{"formula": "zincblende GaN", "sg": "F-43m", "case": "[001] axis strained by +2.25%, remaining dimensions unchanged", "experiment": "unstrained GaN (F-43m): highest zone-centre phonon = 552 cm⁻¹", "xc": "DFT (PBE)", "remark": "without LO-TO splitting", "highest zone-center phonon [cm⁻¹]": 498}
{"formula": "beta-GaSe", "case": "(0001) in-plane biaxial strain of -1.5%", "experiment": "unstrained GaSe (hexagonal layered (beta), P63/mmc): highest zone-centre phonon = 306.4 cm⁻¹ (single crystal, Raman scattering)", "xc": "PBE+D3(BJ)", "remark": "without LO-TO splitting", "highest zone-center phonon [cm⁻¹]": 316}
{"formula": "TiWC", "sg": "P3m1", "case": "at 10 GPa", "xc": "PET-MAD-S 1.6 (machine-learned potential)", "remark": "without LO-TO splitting", "highest zone-center phonon [cm⁻¹]": 699}
{"formula": "CuPt-ordered Ga2PAs", "xc": "SevenNet-l3i5 (machine-learned potential)", "remark": "without LO-TO splitting", "highest zone-center phonon [cm⁻¹]": 326}
{"formula": "TiSi", "sg": "Cmmm", "case": "(010) in-plane biaxial strain of -1.6%", "xc": "DFT (PBE)", "remark": "without LO-TO splitting", "highest zone-center phonon [cm⁻¹]": 369}
{"formula": "2H-MoTe2", "case": "(0001) in-plane biaxial strain of +4.5%", "experiment": "unstrained MoTe2 (P63/mmc): highest zone-centre phonon = 290 cm⁻¹ (micro-Raman)", "xc": "DFT-LDA", "remark": "without LO-TO splitting", "highest zone-center phonon [cm⁻¹]": 286}
{"formula": "GaBAs2", "sg": "R3m", "case": "(10-10) in-plane biaxial strain of -1%", "xc": "DFT (PBEsol)", "remark": "without LO-TO splitting", "highest zone-center phonon [cm⁻¹]": 653}
{"formula": "CrMoO6", "sg": "P4mm", "case": "on the lattice of WMoO6", "xc": "SevenNet-0 (machine-learned potential)", "remark": "without LO-TO splitting", "highest zone-center phonon [cm⁻¹]": 935}
{"formula": "Cs5Cl3Br2", "sg": "Immm", "xc": "PET-OMat-S (machine-learned potential)", "remark": "without LO-TO splitting", "highest zone-center phonon [cm⁻¹]": 119}
{"formula": "TiCu", "sg": "P4/nmm", "xc": "EAM (force field)", "remark": "without LO-TO splitting", "highest zone-center phonon [cm⁻¹]": 267}
{"formula": "GaAlAsSb", "sg": "R3m", "case": "-1% biaxial strain in the (0001) plane", "xc": "DFT (PBE)", "remark": "without LO-TO splitting", "highest zone-center phonon [cm⁻¹]": 341}
{"formula": "PtCoPd", "sg": "P3m1", "xc": "EAM (force field)", "remark": "without LO-TO splitting", "highest zone-center phonon [cm⁻¹]": 248}
{"formula": "BaSrHgP2", "sg": "P3m1", "xc": "PET-OMAD-S (machine-learned potential)", "remark": "without LO-TO splitting", "highest zone-center phonon [cm⁻¹]": 238}
{"formula": "Ca3ZnO4", "sg": "P4/mmm", "case": "cell parameters taken from Ca3CdO4", "xc": "DFT (PBEsol)", "remark": "without LO-TO splitting", "highest zone-center phonon [cm⁻¹]": 563}
{"formula": "LiRhAl2", "sg": "Fm-3m", "xc": "r2SCAN meta-GGA", "remark": "without LO-TO splitting", "highest zone-center phonon [cm⁻¹]": 463}
{"formula": "Cs2SnI6 double perovskite", "xc": "DFT (PBEsol)", "remark": "without LO-TO splitting", "highest zone-center phonon [cm⁻¹]": 157}
{"formula": "LiBiCl4", "sg": "C2/m", "xc": "SevenNet-l3i5+D3(BJ) (machine-learned potential)", "remark": "without LO-TO splitting", "highest zone-center phonon [cm⁻¹]": 275}
{"formula": "InGaN2", "sg": "P-4m2", "case": "+5.4% shear strain between [110] and [001]", "xc": "PET-OMat-S (machine-learned potential)", "remark": "without LO-TO splitting", "highest zone-center phonon [cm⁻¹]": 592}
{"formula": "trigonal Te", "experiment": "highest zone-centre phonon = 141 cm⁻¹ (Raman at room temperature)", "xc": "CHGNet 0.3.0+D3(BJ) (machine-learned potential)", "remark": "without LO-TO splitting", "highest zone-center phonon [cm⁻¹]": 126}
{"formula": "HfNF", "sg": "F-43m", "xc": "PET-MAD-S 1.6+D3(BJ) (machine-learned potential)", "remark": "without LO-TO splitting", "highest zone-center phonon [cm⁻¹]": 568}
{"formula": "LuY2O4Cl", "sg": "P4/mmm", "xc": "SevenNet-0 (machine-learned potential)", "remark": "without LO-TO splitting", "highest zone-center phonon [cm⁻¹]": 556}
{"formula": "cubic perovskite CsMgF3", "case": "(001) in-plane biaxial strain of +1.6%", "xc": "DFT (PBEsol)", "remark": "without LO-TO splitting", "highest zone-center phonon [cm⁻¹]": 349}
{"formula": "Al3Sb2As", "sg": "P3m1", "xc": "DFT (PBEsol)", "remark": "without LO-TO splitting", "highest zone-center phonon [cm⁻¹]": 353}
{"formula": "InGaAlN3", "sg": "P3m1", "xc": "PET-MAD-S 1.6 (machine-learned potential)", "remark": "without LO-TO splitting", "highest zone-center phonon [cm⁻¹]": 773}
{"formula": "BiIn2SbTe6", "sg": "R3m", "xc": "SevenNet-0+D3(BJ) (machine-learned potential)", "remark": "without LO-TO splitting", "highest zone-center phonon [cm⁻¹]": 162}
{"formula": "In4PAs3", "sg": "P-43m", "case": "-0.8% uniaxial strain along [111]", "xc": "GFN1-xTB (tight binding)", "remark": "without LO-TO splitting", "highest zone-center phonon [cm⁻¹]": 325}
{"formula": "BaAl2HfO6", "sg": "P4/mmm", "xc": "MACE-MPA-0 (machine-learned potential)", "remark": "without LO-TO splitting", "highest zone-center phonon [cm⁻¹]": 842}
{"formula": "InAlAsSb", "sg": "R3m", "case": "cell parameters taken from GaAlAsSb", "xc": "DFT-LDA", "remark": "without LO-TO splitting", "highest zone-center phonon [cm⁻¹]": 395}
{"formula": "Sn3SiGe4", "sg": "P3m1", "case": "-1.5% biaxial strain in the (11-20) plane", "xc": "DFT (PBE)", "remark": "without LO-TO splitting", "highest zone-center phonon [cm⁻¹]": 354}
{"formula": "Mn2SeTe", "sg": "P-4m2", "xc": "DFT (PBE)", "remark": "not the ground state; without LO-TO splitting", "highest zone-center phonon [cm⁻¹]": 193}
{"formula": "ZrSnS4", "case": "free-standing 2D crystal", "xc": "r2SCAN meta-GGA", "remark": "without LO-TO splitting", "highest zone-center phonon [cm⁻¹]": 353}
{"formula": "Nb4TaN5", "sg": "C2/m", "xc": "PET-OMat-S (machine-learned potential)", "remark": "without LO-TO splitting", "highest zone-center phonon [cm⁻¹]": 643}